Simulation summary

Calculations on cubic Laves phase LuAl2 in Fd-3m with PBEsol yield a lattice parameter a of 7.672 Å. Experimentally, LuAl2 (Fd-3m) has a = 7.744 Å (powder XRD).

Calculations on P2S8Zn3 in No. 118 with revPBE yield a lattice parameter a of 8.060 Å and a c-axis lattice parameter of 9.263 Å. Experiment gives it a = 7.823, c = 9.053 Å (diffraction).

With revPBE, we obtain for X2-O5SiY2 in No. 15 a volume of 14.1 Å3/atom. Experimentally, it has a volume of 13.83 Å³/atom (diffraction).

Calculations on cubic perovskite BaO3Ti with HSE06 yield a volume of 12.6 Å3/atom. As measured, BaO3Ti (Pm-3m) has a volume of 13.14 Å³/atom (298 K, diffraction).

With vdW-DF-cx, we obtain for Ca3Al2Si3O12 in Ia-3d a longitudinal elastic wave velocity of 9.13 km/s, a transverse acoustic velocity of 5.34 km/s and a θ_D of 807 K. As measured, Ca3Al2Si3O12 (Ia-3d) has a longitudinal speed of sound of 9.31 km/s (grossular (garnet)), a transverse speed of sound of 5.5 km/s (from the shear modulus) and a Debye temperature of 824 K (grossular garnet, 300 K).

With r2SCAN+D4, we obtain for diopside (CaMgO6Si2) a volume of 10.9 Å3/atom. In experiments on CaMgO6Si2 (C2/c), the volume is 10.98 Å³/atom (diffraction).

Calculations on corundum-type Mg4Nb2O9 with revPBE+D3 yield an electronic contribution to the dielectric constant of 4.03.

With MS2, we obtain for spinel Cr2HgS4 a lattice parameter a of 10.288 Å. In experiments on it, a = 10.256 Å (normal cubic spinel, 300 K, powder XRD).

With LDA, we obtain for Na2SrGeS4 in R3c a lattice parameter a of 23.058 Å and a c-axis lattice parameter of 6.805 Å. In the lab, it shows a = 23.543, c = 6.946 Å (296 K, diffraction).

With r2SCAN0, we obtain for Cu4O3 in No. 141 (geometry: r2SCAN) a theoretical E_g^dir of 3.72 eV. As measured, Cu4O3 (paramelaconite, I41/amd) has a smallest direct gap of 1.37 eV (film, 300 K, UV-Vis-NIR transmission and reflectance).

Calculations on kagome-staircase Ni3O8V2 with revPBE yield a theoretical E_g^dir of 1.08 eV. As measured, it has a band gap of 2.35 eV (Kagome staircase, commensurate antiferromagnetic state, single crystal, 1.6 K, optical absorption).

With PBEsol, we obtain for calcite-type CO3Zn a bulk modulus B of 131 GPa. In experiments on CO3Zn (R-3c), the bulk modulus is 124 GPa.

Calculations on AlClO in No. 59 with MACE-MPA-0 (a learned potential that was trained on PBE), at its own relaxed structure and not DFT's yield a ΔH_f of -2.33 eV atom⁻¹. When it is measured, the formation enthalpy is -794.8 kJ/mol (powder, 298 K, solution calorimetry).

Calculations on cubic perovskite KO3Ta with LDA yield a volume of 12.3 Å3/atom. Experimentally, it has a volume of 12.69 Å³/atom (298 K, diffraction).

Calculations on ISbTe in No. 12 (r2SCAN+rVV10 optimized structure) with an optimally tuned hybrid with spin-orbit coupling yield a theoretical VBM–CBM gap of 1.07 eV. In experiments on ISbTe (phase not stated), the optical gap is 1.25 eV (along c, light polarised E parallel to c).

Calculations on layered LiO2V in No. 166 with r2SCANh yield a volume of 8.8 Å3/atom.

Calculations on MoPt in No. 51 with rVV10 yield a lattice parameter a of 4.548 Å, a cell length b of 2.779 Å and a c-axis lattice parameter of 5.015 Å. Experimentally, it has a = 4.475, b = 2.729, c = 4.914 Å (on the paper's own axes).

With rev-vdW-DF2, we obtain for Al5Co2 in No. 194 a ΔH_f of -0.47 eV atom⁻¹. Measurements on it find a formation enthalpy of -70 kcal/mol (298 K).

With r2SCAN, we obtain for La3Ni in No. 62 a ΔH_f of -0.17 eV atom⁻¹. Measurements on it find a formation enthalpy of -0.135 eV/atom.

With LDA, we obtain for α-quartz GeO2 a lattice parameter a of 4.889 Å and a c-axis lattice parameter of 5.616 Å. As measured, GeO2 (P3121) has a = 4.986, c = 5.647 Å (hexagonal).

With HSE06, we obtain for Zr2Co in I4/mcm a spin moment per Zr atom of 0.00 μB and a spin moment per Co atom of 1.66 μB.

With PBE+D3, we obtain for bcc Cs a lattice parameter a of 6.034 Å. In experiments on it, a = 6.045 Å (bcc, probably low temperature).

Calculations on Co2O4Zn in No. 227 with optB86b-vdW yield a ΔH_f of -1.38 eV atom⁻¹.

With PBE+D3, we obtain for cubic FeS2 (remark: of the electrons alone, at long wavelengths) an index of refraction (n) of 4.46 and a birefringence Δn of 0.000. Experiment gives FeS2 (Pa-3) a refractive index of 2.5 (pyrite type, at 496 nm).